Computed values

compound & space group & case & experimental value & theory & remark & result \\
\hline
Ti5SnIn2O2 & I4/mmm & - & - & DFT-LDA & - & calculated energy gap 0.00 eV \\
orthorhombic Au$_8$CoCu & Cmmm & - & - & HSE06 hybrid DFT & not the ground state & calculated energy gap 0.00 eV \\
monoclinic gallium(III) oxide & - & (100) biaxial strain, ε = +2.4% & unstrained Ga2O3 (C2/m): refractive index 1.93; unstrained Ga2O3 (β, C2/m): electronic permittivity 3.57 & r2SCAN meta-GGA & - & frequency of the lowest Γ-point optical mode (negative values denote imaginary frequencies) 108.1 cm^-1; average high-frequency dielectric constant 3.834; static refractive index n(0) averaged over directions 1.958 \\
tetragonal silver indium diselenide & - & - & volume 27.27 Å³/atom (diffraction) & AM05 & - & cell volume per atom 27.6 Å³/atom \\
pyrochlore-type scandium disilicate & - & under an applied pressure of 4 GPa & - & HSE06 hybrid DFT & - & calculated minimum vertical band gap 5.839 eV \\
zinc-blende nickel mononitride & - & - & - & PBEsol+DMFT & - & max. long-lived d moment (PM state) 0.135 Bohr magnetons; maximum equal-time d-shell moment 1.276 Bohr magnetons; quasiparticle mass renormalisation 1.276 \\
monoclinic BaO$_6$Pd$_2$Ra$_3$ & C2 & - & - & r2SCAN+rVV10 & - & formation energy per atom -2.14 eV atom⁻¹ \\
rhombohedral AlGa$_3$P$_3$Sb & R3m & - & - & GFN1-xTB (tight binding) & - & bulk modulus K 66 GPa \\
rhombohedral N$_2$O$_2$Pt & R$\bar{3}$m & (0001) biaxial strain, ε = +3% & - & HSE06+D3 & - & calculated minimum vertical band gap 3.653 eV; E(ε) − E(0) 19.79 meV/atom; mean in-plane stress (negative in compression) 7.723 GPa \\
cubic BiCl$_6$Cs$_2$Li & Fm$\bar{3}$m & - & - & DFT (PBEsol) & - & cell volume per atom 28.8 Å³/atom \\
tetragonal BiCaZn & I4/mmm & - & - & r2SCAN meta-GGA & - & cell volume per atom 26.0 Å³/atom \\
trigonal ordered Ga$_{0.625}$In$_{0.375}$Sb & P3m1 & - & - & MACE-MPA-0 (machine-learned potential) & - & formation energy per atom -0.14 eV atom⁻¹ \\
cubic NbRh$_3$ & Pm$\bar{3}$m & (111) biaxial strain, ε = -2% & - & DFT (PBEsol) & - & DOS near E$_F$ (about ±0.2 eV) 0.529 states/eV per atom; avg. Fermi velocity v$_F$ 5.496 10⁵ m/s; E(ε) − E(0) 23.52 meV/atom; mean in-plane stress (negative in compression) -13.92 GPa \\
tetragonal AlCaGaS$_4$ & P4/nbm & - & - & DFT (PBEsol) & - & static refractive index n(0) averaged over directions 2.390; linear birefringence (e-ray index minus o-ray index) 0.225 \\
tetragonal AgIrSc$_2$ & P4/mmm & - & - & r2SCAN meta-GGA & - & formation energy per atom -0.73 eV atom⁻¹ \\
tetragonal Ge$_2$Pt$_3$SnTi$_3$ & I$\bar{4}$m2 & - & - & PET-OMAD-S (machine-learned potential) & - & formation energy per atom -0.87 eV atom⁻¹ \\
orthorhombic Ag$_3$AuLa$_2$ & Pmm2 & - & - & vdW-DF-cx & - & calculated energy gap 0.00 eV \\
tetragonal GaNiRu$_2$ & P4/mmm & - & - & r2SCAN meta-GGA & - & elastic stiffness c13 212.9 GPa; elastic stiffness c33 328.2 GPa; elastic stiffness c44 173.0 GPa; Poisson's ratio (Voigt–Reuss–Hill average) 0.299; isotropic aggregate V$_P$ 6.153 km/s; v$_t$ (polycrystal) 3.293 km/s \\
rhombohedral CoNb$_2$Ni$_3$ & R$\bar{3}$m & under an applied pressure of 5 GPa & - & DFT (PBEsol) & - & a 4.681 angstrom; c-axis length 11.58 angstrom; mass density 9.537 g/cm^3; nearest-neighbor distance averaged over all atoms 2.478 angstrom; minimum distance from Co to its nearest neighbors 2.357 angstrom; longest Co–X distance (X = first-shell neighbor) 2.357 angstrom \\
coesite (silicon dioxide) & - & (100) biaxial strain, ε = +1.2% & unstrained SiO2 (amorphous, fused quartz): static permittivity 3.9 (at 1 MHz) & r2SCAN meta-GGA & - & ε$_s$ 5.0 \\
RhNi2Mg3 & P4/mmm & - & - & rVV10 & - & formation energy per atom -0.30 eV atom⁻¹ \\
monoclinic ordered Sn$_{0.375}$Si$_{0.625}$ & Cm & - & - & DFT-LDA & doubtful: it includes the strain energy of another functional's geometry & formation energy per atom 0.12 eV atom⁻¹ \\
rhombohedral Pb$_3$Se$_5$Zn$_2$ & R3m & - & - & r2SCAN+rVV10 & - & frequency of the lowest Γ-point optical mode (negative values denote imaginary frequencies) 20.60 cm^-1 \\
monoclinic PbRh$_{10}$Sn & C2/m & - & - & mBEEF & - & DOS near E$_F$ (about ±0.4 eV) 1.091 states/eV per atom \\
cubic Cl$_3$PSr$_3$ & Pm$\bar{3}$m & - & - & PBEsol+D3(BJ)+SOC & - & calculated energy gap 1.59 eV \\
hexagonal La$_2$LuO$_6$Y & P$\bar{6}$m2 & - & - & MS0 & - & m$_e$* 0.54 m_0 \\
tetragonal CuPt$_4$ & I4/m & under biaxial strain of +1.6% in the (001) plane, other dimensions fixed & - & DFT (PBEsol) & - & frequency of the lowest Γ-point optical mode (negative values denote imaginary frequencies) 94.87 cm^-1 \\
orthorhombic AlAs$_3$Ga$_3$N & Pmm2 & - & - & GFN1-xTB (tight binding) & - & cell volume per atom 20.2 Å³/atom \\
Mg2KInS4 & I-42m & - & - & MACE-MPA-0 (machine-learned potential) & - & cell volume per atom 25.9 Å³/atom \\
monoclinic AgAuPSbSr$_2$ & Cm & - & - & BLYP & doubtful & DOS near E$_F$ (about ±0.4 eV) 0.160 states/eV per atom \\
rhombohedral BiAlO3 & R3c & - & - & r2SCAN meta-GGA & without LO-TO splitting & maximum zone-center phonon frequency (no LO-TO splitting) 743 cm^-1 \\
HfRh2Zn & Fm-3m & - & - & r2SCAN meta-GGA & - & DOS near E$_F$ (about ±0.2 eV) 0.184 states/eV per atom; avg. Fermi velocity v$_F$ 4.872 10⁵ m/s \\